Q: What does PBEsol give for rhombohedral Al<sub>4</sub>P<sub>2</sub>AsSb [R3m]?
A: The volume per atom is 23.0 Å^3/atom.

Experiment gives MgTiO3 (R-3) a volume of 10.25 Å³/atom (diffraction).
Task: estimate the LDA result for geikielite (MgTiO3) [R-3].
Answer: volume per atom 9.9 Å^3/atom

Q: What does PBEsol give for orthorhombic In<sub>2</sub>AuSb<sub>3</sub> [Imm2]?
A: The volume per atom is 32.5 Å^3/atom.

Task: estimate the PET-MAD-S 1.6 (machine-learned potential) result for KRb2Au3Sb2 (potassium rubidium gold antimonide) [R-3m].
Answer: volume per atom 32.7 Å^3/atom

Task: estimate the PBEsol result for hexagonal MoSn<sub>2</sub> [P6<sub>2</sub>22].
Answer: volume per atom 19.1 Å^3/atom

Task: estimate the PET-OMat-S (machine-learned potential) result for monoclinic SnGe<sub>4</sub>C [Cm].
Answer: volume per atom 21.6 Å^3/atom

Q: What does MACE-MPA-0 (machine-learned potential) give for monoclinic SnGe<sub>2</sub>Si<sub>5</sub> [Cm]?
A: The volume per atom is 22.8 Å^3/atom.

Q: What does rVV10 give for monoclinic Ge<sub>2</sub>Sb<sub>4</sub>SeTe<sub>7</sub> [Cm]?
A: The volume per atom is 32.1 Å^3/atom.

Q: What does r²SCAN give for tetragonal B<sub>2</sub>SbP [P-4m2]?
A: The volume per atom is 14.6 Å^3/atom.

Q: What does PBE+D2 give for zinc blende SiGe?
A: The volume per atom is 20.9 Å^3/atom.

Task: estimate the GFN1-xTB (tight binding) result for tetragonal AlInP<sub>2</sub> [P-4m2].
Answer: volume per atom 23.8 Å^3/atom

Q: What does PET-MAD-S 1.6+D3(BJ) (machine-learned potential) give for BiSbTe3 [C2/m]?
A: The volume per atom is 34.0 Å^3/atom.

Measurements on Fe (Im-3m) find a volume of 11.77 Å³/atom (300 K, diffraction).
Q: What does PET-MAD-S 1.6 (machine-learned potential) give for cubic iron (Fe) [Fm-3m]?
A: The volume per atom is 9.8 Å^3/atom.

Task: estimate the PBEsol result for orthorhombic LiInTaNbN<sub>4</sub> [F222].
Answer: volume per atom 10.5 Å^3/atom

Task: estimate the RPBE result for cubic Cd<sub>4</sub>S<sub>3</sub>O [Pm-3m].
Answer: volume per atom 19.9 Å^3/atom

In experiments on LiNbO3 (R3c), the volume is 10.62 Å³/atom (293 K, diffraction).
Q: What does PBEsol give for LiNbO3 [C2/c]?
A: The volume per atom is 11.9 Å^3/atom.